1. Sc3Y2N5 [Immm, #71]: DFT-PBEsol shear modulus (Hill average) 143.8 GPa, Young's modulus (Hill average) 345.1 GPa, Poisson's ratio (Hill average) 0.200, longitudinal speed of sound in a polycrystal 8.661 km/s, transverse speed of sound in a polycrystal 5.302 km/s, elastic Debye temperature 752.4 K
2. NaLiRaSnSe4 [I-4]: PBEsol+SOC theoretical band gap 1.80 eV
3. MnCrB2 [Amm2]: TPSS (remark: doubtful: it includes the strain energy of another functional's geometry) formation energy -0.51 eV/atom
4. NbMoCu [P4/nmm, #129]: hybrid DFT (HSE06) volume 15.1 Å³/atom
5. Sr2Mg2HfScPt4 [C222, #21]: DFT (LDA) volume 21.4 Å³/atom
6. Ti6Al2C [Fm-3m, #225]: DFT (r2SCAN) density of states within about 0.2 eV of the Fermi level 1.032 states/eV per atom, spin polarisation near the Fermi level -50.95 %, largest spin moment on one atom 0.226 μB
7. TaPtAl [F-43m], -3.6% uniaxial strain along [110], other dimensions held: M06-2X theoretical smallest direct gap 3.179 eV
8. La2Ni3Ge [P-6m2, #187], +1% biaxial strain in the (0001) plane, other dimensions held: MACE-MPA-0 (machine-learned potential) lowest optical phonon at the zone centre (negative if imaginary) 68.79 cm⁻¹
9. PbAgBi [P6_3mc, #186]: DFT-PBEsol (remark: without LO-TO splitting) highest zone-center phonon frequency 112 cm-1
10. BaNiO2 [Cmcm]: DFT (LDA) (remark: without LO-TO splitting) highest zone-center phonon frequency 607 cm-1
11. CuAu-ordered CuAlS2: DFT (r2SCAN) lattice constant a 3.709 Å, lattice constant c 5.325 Å, density 3.505 g/cm³, mean distance to the nearest neighbour 2.279 Å; vs lab value: CuAlS2 (chalcopyrite, I-42d): density 3.47 g/cm³
12. CdGaAsS [R3m, #160]: DFT (LDA) lowest optical phonon at the zone centre (negative if imaginary) 48.41 cm⁻¹
13. HfTiZnIn [P4mm, #99]: SCAN (remark: doubtful: it includes the strain energy of another functional's geometry) formation energy -0.27 eV/atom
14. Cd2Sn3O8 [C2/m, #12], at 6 GPa: DFT (LDA) volume 12.7 Å³/atom
15. MgHgSeTe [Cm]: hybrid DFT (HSE06) volume 31.1 Å³/atom
16. In5P2As3 [C2, #5]: SevenNet-0 (machine-learned potential) lowest optical phonon at the zone centre (negative if imaginary) 61.55 cm⁻¹
17. MgBe3O4 [Cm, #8]: MS0 volume 8.0 Å³/atom
18. A-type Y2O3 [P-3m1, #164], +5.4% shear strain between [0001] and [11-20]: DFT-PBEsol (remark: without LO-TO splitting) highest zone-center phonon frequency 517 cm-1; vs lab value: unstrained Y2O3 (Ia-3): highest zone-centre phonon 592 cm⁻¹ (powder, Raman)
19. SnSiC [P-3m1, #164], on the lattice of GeSiC: MS1 density of states within about 0.2 eV of the Fermi level 0.097 states/eV per atom
20. CsK2RbAu2P2 [Pm]: DFT (r2SCAN) (remark: doubtful) static dielectric constant 13.3
21. Ga5P2As3 [C2, #5]: DFT (r2SCAN) mean distance from the Ga site to its 4 nearest neighbours 2.416 Å
22. Sc2In2AlN5 [R-3m, #166]: hybrid DFT (HSE06) theoretical smallest direct gap 2.982 eV
23. Sr2ZnGa3 [Cm, #8]: PET-OMat-S (machine-learned potential) shear modulus (Hill average) 24.69 GPa, Young's modulus (Hill average) 60.97 GPa, Poisson's ratio (Hill average) 0.235, longitudinal speed of sound in a polycrystal 3.717 km/s, transverse speed of sound in a polycrystal 2.189 km/s, elastic Debye temperature 249.8 K
24. PtO2 [P6_3mc, #186], +1% biaxial strain in the (0001) plane: DFT (LDA) energy relative to the unstrained cell 3.241 meV/atom, mean in-plane stress, positive in tension 4.645 GPa